* tetragonal LiCuS (space group No. 111): PBEsol bulk modulus 75 GPa
* rutile tin dioxide, +2.25% shear strain between [100] and [001]: PBE+D3(BJ) elastic strain energy 1.541 meV per atom, τ_shear 1.707 GPa
* cubic perovskite rubidium lead bromide: WC hole effective mass (harmonic mean over directions) 0.164 mₑ
* BiTaO4 (space group Cmmm): GW (G0W0 from PBE) calculated min. direct gap 2.561 eV; vs measured: BiTaO4 (P-1): band gap = 2.77 eV (powder, UV-visible diffuse reflectance)
* AlAg (space group Pm-3m): EAM (force field) relative total energy (P4/mmm phase taken as zero) 38.31 meV per atom
* tetragonal potassium tetrafluorogallate (space group No. 119): PBE heat of formation -2.62 eV/atom
* trigonal sulfur (space group No. 154), at 1.5 GPa: PET-OMat-S+D3(BJ) (machine-learned potential) cell volume per atom 20.9 Å³ per atom; vs measured: S (Fddd) at ambient pressure: volume = 25.78 Å³/atom (diffraction)
* orthorhombic MoSeTe (space group No. 31): PET-MAD-S 1.6 (machine-learned potential) lowest zone-centre optic mode frequency (negative when imaginary) 106.9 cm^-1
* ScCuTe2 (space group P3m1), +2% uniaxial strain along [11-20]: PBE lowest zone-centre optic mode frequency (negative when imaginary) 63.18 cm^-1
* monoclinic zinc tantalate (space group No. 12), at 5 GPa: PBEsol cell volume per atom 11.7 Å³ per atom; vs measured: ZnTa2O6 (Pbcn) at ambient pressure: volume = 11.32 Å³/atom (diffraction)
* Ga2CS (space group P3m1): PBE (remark: doubtful) C33 124.7 GPa, Poisson's ratio νH in the Hill approximation 0.240
* InGaB2N4 (space group P3m1): PET-OMAD-S (machine-learned potential) heat of formation -0.25 eV/atom
* hexagonal Mo3ReS8 (space group No. 187), +3% biaxial strain in the (0001) plane, other dimensions held: PBE+D3(BJ) elastic strain energy 18.70 meV per atom, ⟨σ∥⟩ (tension positive) 5.711 GPa
* tetragonal CsKBrI (space group No. 99), +2% biaxial strain in the (100) plane, other dimensions held: PBEsol avg. NN distance rNN 3.421 Å, minimum first-shell coordination distance d_min of Cs 3.581 Å, maximum first-shell Cs–neighbour separation r_max 3.819 Å
* Zn2SSe (space group P3m1), +1.5% biaxial strain in the (0001) plane: HSE06@PBE calculated min. direct gap 2.750 eV
* fluorite-type niobium dihydride: WC D(E) averaged from about 0.2 eV below to about 0.2 eV above EF 0.337 states/eV per atom, average vF 5.339 10⁵ m/s
* hexagonal Nb3AlC2 (space group No. 194): MACE-MPA-0 (machine-learned potential) cell volume per atom 13.7 Å³ per atom
* monoclinic CdHgW2O8 (space group No. 3): PBEsol heat of formation -1.73 eV/atom
* rhombohedral Li2NbAsO6 (space group No. 146): PBE heat of formation -1.95 eV/atom
* trigonal InGaNAs (space group No. 156), +1% biaxial strain in the (11-20) plane: MACE-MPA-0 (machine-learned potential) cell volume per atom 19.8 Å³ per atom
* orthorhombic aluminum titanate (space group No. 36): PBEsol maximum first-shell Ti–neighbour separation r_max 2.148 Å
* tetragonal PZT 50/50 (space group No. 87), -0.8% biaxial strain in the (001) plane: PBEsol lattice parameter along the a axis 5.609 Å, c 8.171 Å, ρ 8.390 g/cm³, avg. NN distance rNN 2.103 Å, minimum first-shell coordination distance d_min of Zr 2.077 Å, maximum first-shell Zr–neighbour separation r_max 2.100 Å
* zircon-type scandium phosphate (space group No. 141), -1% biaxial strain in the (001) plane: LDA hole effective mass (harmonic mean over directions) 1.971 mₑ, elastic strain energy 2.081 meV per atom, ⟨σ∥⟩ (tension positive) -3.400 GPa
* rhombohedral Na2TaNbO6 (space group No. 148), -3% uniaxial strain along [0001]: HSE06@PBE calculated min. direct gap 4.095 eV
* rhombohedral PbFe2ZrO6 (space group No. 146), -1% uniaxial strain along [0001]: PBE largest on-site spin moment 3.734 Bohr magnetons, elastic strain energy 0.587 meV per atom, uniaxial stress (+ tensile, − compressive) -1.291 GPa
* cubic potassium cadmium trichloride (space group No. 221): PET-OMAD-S (machine-learned potential) polycrystalline longitudinal elastic wave velocity vl 4.088 km s⁻¹, speed of sound (shear waves, polycrystal) 2.085 km s⁻¹, θD from the mean sound velocity 230.7 K
* trigonal CuZnO2 (space group No. 156): SevenNet-0 (machine-learned potential) Hill shear modulus 22.68 GPa, Young's modulus E in the Hill approximation 64.10 GPa, C11 160.8 GPa, C12 123.4 GPa, C13 96.68 GPa, C33 157.9 GPa
* WMo7 (space group P2/m), +1.2% biaxial strain in the (100) plane: EAM (force field) elastic strain energy 6.324 meV per atom, ⟨σ∥⟩ (tension positive) 5.333 GPa
* monoclinic WCrB8 (space group No. 12), +2.4% biaxial strain in the (010) plane: LDA D(E) averaged from about 0.2 eV below to about 0.2 eV above EF 0.108 states/eV per atom
* GaAlP2 (space group R3m): GFN1-xTB (tight binding) cell volume per atom 23.0 Å³ per atom
* orthorhombic CoAl2F9 (space group No. 63): r²SCAN magnetization M 0.00 μB/atom
* Co2NiCu2 (space group Imm2): MACE-MPA-0 (machine-learned potential) cell volume per atom 11.3 Å³ per atom